Simulation summary

compound & space group & theory & result & experiment \\
\hline
Ba2SbCl & R-3m & hybrid DFT (HSE06) & calculated direct band gap 1.54 eV & - \\
Li3LaAs2 & #164 & DFT (r2SCAN) & calculated electronic band gap 0.81 eV & - \\
cubic antiperovskite La3AlN & - & DFT (r2SCAN) & average volume per atom 26.6 Å3/atom & - \\
calcite-type scandium orthoborate & - & hybrid DFT (HSE06) & calculated electronic band gap 6.30 eV & - \\
Hg3CdTe4 & P-43m & r2SCAN+rVV10 & crystal density 7.32 g/cm³; formation energy with respect to competing phases 3 meV per atom; crystal binding energy relative to isolated atoms 1.94 eV atom⁻¹ & - \\
half-Heusler LiMgSb & #216 & Boltzmann equation in r2SCAN & mean phonon thermal conductivity at 300 K calculated with the r2SCAN functional 10.75 W/mK & - \\
lithium silicofluoride & #150 & r2SCAN+rVV10 & enthalpy of formation -3.42 eV atom⁻¹ & formation enthalpy = -704.4 kcal/mol (298 K) \\
ordered Mg0.75Cd0.25 & #194 & DFT (r2SCAN) & intraband plasma energy at the r2SCAN level 6.06 eV; r2SCAN square-wire resistivity ρ (w = 8 nm, T = 300 K) 20.6 μΩ-cm; phonon contribution to the resistivity at 77 K (Ziman formula, r2SCAN meta-GGA) 1.03 μΩ-cm; temperature coefficient of the phonon-limited resistivity at 300 K in r2SCAN 0.365 % per K; electron transport lifetime τtr at 300 K (Drude model, r2SCAN) 20.3 fs; resistivity anisotropy ρ_max/ρ_min 1.14 & - \\
cubic K2SiF6 & Fm-3m & DFT (r2SCAN) & crystal density 2.82 g/cm³; formation energy with respect to competing phases -73 meV per atom; crystal binding energy relative to isolated atoms 4.71 eV atom⁻¹ & density = 2.66 g/cm³ (cubic) \\
NaSbSe2 & #166 & r2SCAN+rVV10 & me* 0.21 m_e & - \\
perovskite CaNiH3 & - & DFT (r2SCAN) & average volume per atom 8.6 Å3/atom & volume = 8.96 Å³/atom (diffraction) \\
AgCu2TaS4 & #111 & r2SCAN+rVV10 & enthalpy of formation -0.65 eV atom⁻¹ & - \\